DFT results

Crystal & Symmetry & Case & experiment & Functional & Remark & Result \\
\hline
IrO2 & P-3m1, No. 164 & - & - & r²SCAN+rVV10 & the magnetic order is undecided & maximum on-site magnetic moment 0.17 μ_B; μ_0M 0.13 T; abs((N_↑ − N_↓)/(N_↑ + N_↓)) at E_F 5 %; lowest energy among non-FM spin configurations, referenced to FM 2 meV per magnetic atom \\
BaLaMnFeO6 & R3, No. 146 & - & - & r²SCAN+U & - & net magnetization 0.80 μB/atom \\
CuMgV2O6 & P-1, No. 2 & - & - & r²SCAN+U & the magnetic order is undecided & maximum on-site magnetic moment 0.79 μ_B; μ_0M 0.11 T; lowest energy among non-FM spin configurations, referenced to FM 0.0 meV per magnetic atom \\
Cs2HgTe & Fm-3m & - & - & r²SCAN+rVV10 & - & net magnetization 0.00 μB/atom \\
CoSb2Te5 & P3, No. 143 & - & - & r²SCAN+rVV10 & - & mean atomic volume 29.8 Å^3/atom \\
CoSe2 & Pnma, No. 62 & - & - & r²SCAN & the magnetic order is undecided & maximum on-site magnetic moment 0.43 μ_B; μ_0M 0.04 T; abs((N_↑ − N_↓)/(N_↑ + N_↓)) at E_F 62 %; lowest energy among non-FM spin configurations, referenced to FM 2.1 meV per magnetic atom \\
Au2WSiTe5 & P-1, No. 2 & - & - & r²SCAN+rVV10 & - & density ρ 8.37 g cm⁻³; formation energy ΔE_cp relative to the most competing phases 82 meV per atom; cohesive energy 3.75 eV/atom; Fermi-level density of states 0.19 per eV per atom \\
CoScTe & F-43m, No. 216 & - & - & HSE & - & calculated band-gap energy 1.29 eV \\
CaZn2P2 & P-3m1, No. 164 & (01-11) slab & CaZn2P2 (P-3m1): ionisation energy 5 eV (powder, photoelectron yield spectroscopy) & r²SCAN & - & ionization potential 4.01 eV \\
Fe7OsPt8 & I4/mmm, No. 139 & - & - & r²SCAN & - & mean atomic volume 14.0 Å^3/atom \\
AuHfTiO5 & Pbcn, No. 60 & - & - & HSE & - & calculated direct band gap 2.79 eV; density ρ 8.25 g cm⁻³ \\
Co6RhPd & Fm-3m & double counting: fixed, bands: pbesol, kelvin: 600 & - & PBEsol+DMFT at 600 K with a fixed double counting, paramagnetic & - & DMFT spectral gap in the paramagnetic state 0.0 eV; DMFT mass renormalization 2.53; electronic specific heat coefficient γ per formula unit from dynamical mean-field theory 140.2 mJ/(mol K²); largest persistent on-site moment along one axis in the paramagnetic DMFT solution 1.01 μ_B; largest unscreened (instantaneous) local moment along one axis within DMFT 1.71 μ_B \\
LaAlTcO5 & C2/c, No. 15 & - & - & r²SCAN & - & mean atomic volume 12.8 Å^3/atom \\
Y4CoPd11 & I4/mmm & - & - & r²SCAN & - & density ρ 9.64 g cm⁻³; formation energy ΔE_cp relative to the most competing phases 34 meV per atom; cohesive energy 4.94 eV/atom; Fermi-level density of states 0.29 per eV per atom \\
AlMo2(BO3)3 & C2/c & - & - & r²SCAN+U & - & bulk elastic modulus 200 GPa \\
Pt3RhO5 & P1, No. 1 & - & - & r²SCAN & the magnetic order is undecided & net magnetization 0.06 μB/atom \\